DFT results

| crystal | space group | case | experiment | method | theoretical band gap [eV] |
|---|---|---|---|---|---|
| Al₃InN₄ | P3m1, no. 156 | at 10 GPa | - | GW (G0W0 from PBE) | 2.75 |
| HfLaNO₂ | Pmma, no. 51 | on the lattice of LaTiNO2 | unstrained HfLaNO2 (Pnma): band gap 3.35 eV | RPBE | 1.35 |
| S₄SnZr | - | nanosheet | - | hybrid DFT (HSE06) | 1.14 |
| O₂Ti | P6₄22, no. 181 | -1% biaxial strain in the (0001) plane | unstrained O2Ti (tetragonal): band gap 3.05 eV | DFT (PBEsol) | 3.45 |